Computed values

At the rev-vdW-DF2 level, WMoTe4 (space group P-6m2, hexagonal) shows an electron effective mass of 0.46 m_e.

At the MACE-MPA-0+D3(BJ) (machine-learned potential) level, InGaAlP3 (space group C222_1, orthorhombic) shows a shear modulus (Hill average) of 39.02 GPa, a Young's modulus (Hill average) of 101.8 GPa, a highest zone-centre vibration of the computed cell of 419.7 cm⁻¹ and an energy relative to the Imm2 order of 3.167 meV/atom.

According to Tersoff (force field), zinc-blende SiGe (space group F-43m) (+0.5% biaxial strain in the (001) plane) has a lowest optical phonon at the zone centre (negative if imaginary) of 441.7 cm⁻¹.

According to PW91, barium iron molybdate (space group P4/mmm, tetragonal) (remark: doubtful: it includes the strain energy of another functional's geometry) has a formation energy of -2.40 eV/atom.

At the rev-vdW-DF2 level, ReAsF (space group P-6m2, hexagonal) (external pressure of 0.5 GPa) shows a volume of 14.8 Å³/atom.

At the DFT (LDA) level, InPS4 (space group I-4) (-1% biaxial strain in the (001) plane) shows an energy relative to the unstrained cell of 0.429 meV/atom and a mean in-plane stress, positive in tension of -0.224 GPa.

At the DFT (PBEsol) level, Zr3Ag3Hg2 (space group Pmm2, orthorhombic) (external pressure of 4 GPa) shows a longest distance from Ag to its first shell of neighbours of 3.058 Å and a change in volume of -3.427 %.

Measurements on unstrained FeAs (Pnma) find a volume of 13.82 Å³/atom (diffraction). At the DFT (PBE) level, westerveldite (iron arsenide) (under biaxial strain of -2.4% in the (010) plane) shows a volume of 13.2 Å³/atom.

In the lab, unstrained Ni (Fm-3m) shows an ordered moment of 0.62 μB (for Ni, neutron scattering). At the DFT (LDA) level, fcc nickel (-0.8% [001] uniaxial strain) shows a density of states within about 0.2 eV of the Fermi level of 1.685 states/eV per atom, a mean Fermi velocity of 2.816 10⁵ m/s, a spin polarisation near the Fermi level of -78.78 % and a largest spin moment on one atom of 0.639 μB.

According to PET-OMAD-S (machine-learned potential), SnSi3C2Ge2 (space group Cmm2) has a bulk modulus of 102 GPa.

At the PET-OMat-S (machine-learned potential) level, RuFe3Pb4 (space group R3, rhombohedral) shows an elastic constant C11 of 67.17 GPa, an elastic constant C12 of 70.63 GPa, an elastic constant C13 of 37.26 GPa, an elastic constant C33 of 132.0 GPa and an elastic constant C44 of 14.57 GPa.

According to DFT (r2SCAN), SbTaO4 (space group Cmmm, orthorhombic) (remark: doubtful) has a hole mass (harmonic mean over directions) of 1.210 m_e.

According to optB88-vdW, Co4ZnGe3 (space group R3, rhombohedral) (remark: doubtful: it includes the strain energy of another functional's geometry) has a formation energy of -0.12 eV/atom.

At the DFT (PBE) level, L12 PtNi3 shows a volume of 12.2 Å³/atom.

At the DFT (PBE) level, Cd4Zn2S5Te (space group P3m1, trigonal) shows a shear modulus (Hill average) of 19.58 GPa, a Young's modulus (Hill average) of 52.30 GPa, an elastic constant C11 of 83.45 GPa, an elastic constant C12 of 38.89 GPa and an elastic constant C13 of 34.45 GPa.

At the WC level, rock-salt ZrN (space group Fm-3m) shows a density of states within about 0.2 eV of the Fermi level of 0.327 states/eV per atom.